{"compound": "SnNb2O6", "space_group": "P-3", "method": "DFT-r2SCAN", "atomic volume [Å³ per atom]": 14.0, "observed": "SnNb2O6 (C2/c): volume 12.87 Å³/atom (diffraction)"}
{"compound": "intermetallic Zr₃Ru", "space_group": "P4/mmm", "method": "DFT-r2SCAN", "atomic volume [Å³ per atom]": 20.1}
{"compound": "AsIrSe", "space_group": "Pmn2₁", "method": "DFT-r2SCAN", "atomic volume [Å³ per atom]": 18.4}
{"compound": "Cl₄CsI", "space_group": "I4/mcm", "method": "rev-vdW-DF2", "atomic volume [Å³ per atom]": 37.3}
{"compound": "NaAgF4", "space_group": "I4/mcm", "method": "DFT-HSE06", "atomic volume [Å³ per atom]": 13.8, "observed": "volume 13.50 Å³/atom (diffraction)"}
{"compound": "Na2InReO6", "space_group": "P21/c", "method": "DFT-r2SCAN", "atomic volume [Å³ per atom]": 11.8}
{"compound": "As₂NNa₂Ti₂", "space_group": "I4/mmm", "method": "r2SCAN+rVV10", "atomic volume [Å³ per atom]": 17.6}
{"compound": "La2IrPtI", "space_group": "P-6m2", "method": "r2SCAN+rVV10", "atomic volume [Å³ per atom]": 28.7}
{"compound": "intermetallic LuAl₂", "space_group": "P6/mmm", "method": "r2SCAN+rVV10", "atomic volume [Å³ per atom]": 19.3}
{"compound": "calcium nitride (Ca₄N)", "space_group": "P-3m1", "method": "BEEF-vdW", "atomic volume [Å³ per atom]": 31.0}
{"compound": "KSn4P3", "space_group": "R-3m", "method": "r2SCAN+rVV10", "atomic volume [Å³ per atom]": 26.0}
{"compound": "yttrium copper telluride (YCuTe₂)", "space_group": "P6₃mc", "method": "r2SCAN+rVV10", "atomic volume [Å³ per atom]": 27.8}
{"compound": "lutetium ruthenium carbide (LuRu₃C)", "space_group": "Pm-3m", "method": "DFT-r2SCAN", "atomic volume [Å³ per atom]": 13.8}
{"compound": "cesium tantalum nitride (CsTaN₂)", "space_group": "I-42d", "method": "r2SCAN+rVV10", "atomic volume [Å³ per atom]": 20.9}
{"compound": "Nb4Fe4Si7", "space_group": "I4/mmm", "method": "DFT-r2SCAN", "atomic volume [Å³ per atom]": 13.2}
{"compound": "CNNb₂", "space_group": "R-3m", "method": "r2SCAN+rVV10", "atomic volume [Å³ per atom]": 11.0}